According to DFT-HSE06, PdTeCl2 (space group P-1) has a calculated min. direct gap of 1.72 eV.

According to DFT-r2SCAN, the (101) surface of YCu2Si2 (space group I4/mmm) has a γ_surf of 1.69 J m⁻².

According to r2SCAN+rVV10, Ca6TiO8 (space group Fm-3m) has a mass per unit volume of 3.34 g/cc, an E_compound − E_competing phases of 22 meV per atom and an E_coh of 6.07 eV atom⁻¹.

At the DFT-HSE06 level, LaO3Tm (space group Pnma) (remark: 4f levels left out) shows a calculated min. direct gap of 6.47 eV and a calculated Eg^SOC of 6.42 eV.

According to DFT-HSE06, Dy2S2Te (space group Immm) (remark: 4f levels left out) has a calculated min. direct gap of 2.97 eV and a calculated Eg^SOC of 2.45 eV.

At the r2SCAN+rVV10 level, Na3BiO(OH)4·2H2O (space group P-1) shows a modulus of rigidity (G) of 16 GPa and a Young's modulus of elasticity of 41 GPa.

At the DFT-r2SCAN level, sillimanite (Al2SiO5) (space group Pnma) shows a modulus of rigidity (G) of 94 GPa and a Young's modulus of elasticity of 239 GPa. As measured, it has a shear modulus of 92.9 GPa (sillimanite) and a Young's modulus of 235.9 GPa (sillimanite).

At the G0W0 from r2SCAN, with spin-orbit coupling where it matters, averaged at 300 K, over all directions level, ottemannite tin sesquisulfide shows an average electron effective mass (G0W0) of 0.494 m0.

At the DFT-r2SCAN level, Cu2Er3Ga3 (space group Cmcm) shows a formation enthalpy of -0.61 eV atom⁻¹.

According to DFT-r2SCAN, Nb2FeCo3 (space group P63/mmc) has a bulk elastic modulus of 186 GPa.

At the DFT-HSE06 level, orthorhombic MgGeN2 (space group Pna21) (temperature: 300) shows a lattice thermal conductivity along the most conductive direction at 300 K from the Boltzmann transport equation with HSE06 of 69.41 W/m-K, a directionally averaged lattice thermal conductivity κL of the isotopically pure crystal at 300 K from the HSE06 phonon BTE of 73.82 W/m-K, a 4-phonon scattering normalised by total scattering for heat-transporting modes at 300 K (phonon Boltzmann equation, HSE06 hybrid DFT) of 2.0 %, a cutoff MFP giving half of the total lattice thermal conductivity at 300 K by the BTE with the HSE06 hybrid functional of 293.0 nm, a κL along a at 300 K (HSE06, BTE) of 64.09 W/m-K and a b-axis lattice thermal conductivity at 300 K (HSE06, phonon BTE) of 67.29 W/m-K.

At the DFT-r2SCAN level, C6Hf5Ta (space group C2/m) shows a bulk elastic modulus of 262 GPa.

According to a Pourbaix diagram (r2SCAN, with tabulated energies of ions and oxides), cadmium orthogermanate (space group R-3) (pH: 7) has a Pourbaix decomposition energy at pH 7 and 1.23 V of 0.12 eV atom⁻¹, an atomic fraction lost to dissolution or gas evolution at pH 7 and 1.23 V (excluding O and H) of 100 % and a Pilling–Bedworth ratio for the O-containing solids formed at pH 7 and 1.23 V of 0.0.

At the r2SCAN+rVV10 level, MgCdTeS (space group P3m1) shows a modulus of rigidity (G) of 16 GPa and a Young's modulus of elasticity of 42 GPa.

According to r2SCANh, half-Heusler RhScTe (remark: without LO-TO splitting) has a highest phonon wavenumber at q = 0 (without LO–TO splitting) of 229 1/cm.

At the DFT-r2SCAN level, Bi5S7 (space group C2/m) shows a formation enthalpy of -0.35 eV atom⁻¹.

According to DFT-PBEsol, perovskite BiO3Sr (temperature: 300) has a maximum directional κ_lat at T = 300 K from the phonon BTE with PBEsol force constants of 1.85 W/m-K, an average lattice thermal conductivity of the isotopically pure crystal at 300 K (BTE, PBEsol) of 1.78 W/m-K, a proportion of heat-carrying phonon scattering caused by 4-phonon interactions at 300 K (Peierls-Boltzmann equation, DFT-PBEsol) of 18.6 %, a PBEsol BTE phonon MFP at 50% thermal conductivity accumulation at 300 K of 18.7 nm, an a-axis lattice thermal conductivity at 300 K (BTE, PBEsol) of 1.81 W/m-K and a b-axis lattice thermal conductivity κ_lat at 300 K (PBEsol, phonon BTE) of 1.72 W/m-K.

At the the Boltzmann equation for a metal (on r2SCAN's electron-phonon coupling, with PBEsol's spin-orbit correction) level, Hf4N5 (space group I4/m) shows an electron λ_mfp (300 K, r2SCAN, any SOC correction applied) of 4.5 nm, a phonon-limited electrical resistivity at 300 K (r2SCAN, including any spin-orbit correction) of 59.64 micro-ohm cm, a r2SCAN square-wire resistivity ρ (w = 8 nm, T = 300 K, any SOC correction included) of 68.9 micro-ohm cm, a Drude relaxation time at 300 K (r2SCAN, with any spin-orbit correction) of 6.0 fs, a ratio of the largest to the smallest principal resistivity of 1.42 and a smallest principal value of the phonon-limited resistivity tensor at 300 K of 47.78 micro-ohm cm.

At the DD-r2SCANH with spin-orbit coupling level, GaAl4Sb5 (space group Imm2) shows a calculated bandgap energy of 1.43 eV. Experiment gives Al0.8Ga0.2Sb (alloy, F-43m) a band gap of 1.49 eV (300 K, cast ingot, p-type 8.6e17 to 2.8e18 cm-3, optical).

At the r2SCAN's bands fitted to HSE06's (with spin-orbit coupling) level, Cd2HgTe3 (space group Cmc21) shows an E_CBM − E_VBM of the bands used (HSE06+SOC) of 0.76 eV.

At the DFT-HSE06 level, AgGaO8Se2 (space group C2/m) shows a total magnetic moment per atom of 0.00 Bohr magnetons per atom.

At the DFT-r2SCAN level, Ca2YRuO6 (space group Pc) shows a bulk elastic modulus of 144 GPa.

At the DFT-r2SCAN level, ordered Sr0.2Ca0.8O (space group C2/m) (temperature: 300, carriers: electrons, doping: 19) shows an n-type power factor anisotropy at 300 K (AMSET, best-axis peak over worst-axis value at the same doping) of 1.0, a ZT at optimal n-type doping (T = 300 K, assumed κL) of 0.40, an electron DP constant of 3.2 eV, a high-frequency dielectric constant used as input to AMSET of 3.5, a zero-frequency dielectric constant ε(0) given to AMSET of 15.4 and a polar phonon effective energy ħω_eff of 66 meV.

According to DFT-r2SCAN, Co2La4Sn5 (space group C2/m) (remark: the magnetic order is undecided) has a total magnetic moment per atom of 0.26 Bohr magnetons per atom.